Computed values

- Pd2InAl, (110) film, ~9 Å thick, outermost Al replaced by Ga: HSE06 hybrid DFT theoretical band gap 0.00 eV
- Cu2SnS3 (space group Cmc21), (110) surface, 11.4 Å film: HSE06 hybrid DFT theoretical band gap 1.23 eV
- HfZrCN (100) surface (space group I-4m2), 4.6 Å thin film: HSE06 hybrid DFT theoretical band gap 0.00 eV
- InGa2P3 (100) surface (space group C2/m), 6.0 Å thin film: HSE06 hybrid DFT theoretical band gap 1.19 eV
- AlGaN2 (11-20) surface (space group P3m1), 6.3 Å thin film: DFT-LDA theoretical band gap 2.26 eV
- SrPd2InSn, (100) film, around 9 Å in thickness, indices relative to the ordered structure's axes, outermost Sn exchanged for Pb: HSE06 hybrid DFT theoretical band gap 0.00 eV
- Zn5SSe4 (space group I-4): PBEsol+D3(BJ) theoretical band gap 1.39 eV; vs measured: ZnS0.2Se0.8 (P63mc): band gap 2.84 eV (nanostructure, UV-vis absorption edge)
- Ta2W3Mo2, (10-11) film, around 11 Å in thickness, indices relative to the ordered structure's axes, outermost Ta exchanged for Ti: HSE06 hybrid DFT theoretical band gap 0.00 eV
- Mn2Fe3Pd (010) surface (space group C2/m), 3.5 Å thin film: HSE06 hybrid DFT theoretical band gap 0.00 eV
- LaFeSn3 (space group I4mm): DFT (PBEsol) theoretical band gap 0.00 eV
- SbSe2 (space group P-3m1), sheet, 5-layer: HSE06+D3(BJ) theoretical band gap 0.00 eV
- Ir8SiGe3 (space group Pm): DFT (PBEsol) theoretical band gap 0.00 eV
- SrTiF6, (110) film, about 9 Å thick (on the ordered crystal's own axes): HSE06 hybrid DFT theoretical band gap 5.25 eV
- Zr2TiGe2 (101) surface (space group P4/mbm), 11.6 Å thin film: HSE06 hybrid DFT theoretical band gap 0.00 eV
- La2Pd6Al (space group P-3m1): HSE12s theoretical band gap 0.00 eV
- As3Se4 (space group C2/m): HSE06+D3(BJ) theoretical band gap 0.00 eV
- RuNiCu2 (11-20) surface (space group R3m), 3.9 Å thin film: DFT (PBEsol) theoretical band gap 0.00 eV
- Al4BN4P (space group Cm): r2SCAN meta-GGA theoretical band gap 0.00 eV
- Pu3Ga (space group Pm-3m): r2SCAN meta-GGA (remark: not the ground state) theoretical band gap 0.00 eV
- In2GaP2Sb (010) surface (space group Imm2), 12.5 Å thin film: HSE06 hybrid DFT theoretical band gap 1.36 eV
- rock-salt KCl: GW (G0W0@PBE) theoretical band gap 7.99 eV; vs measured: band gap 8.4 eV (rocksalt)
- BaAu4As2, (100) film, around 12 Å in thickness, indices relative to the ordered structure's axes, outermost Au exchanged for Cu: HSE06 hybrid DFT theoretical band gap 0.00 eV
- TiCoNi4Al4 (space group Cm): HSE06 hybrid DFT theoretical band gap 0.00 eV
- La2FeCoCGe2 (010) surface (space group Cm), 4.0 Å thin film: DFT (PBEsol) theoretical band gap 0.00 eV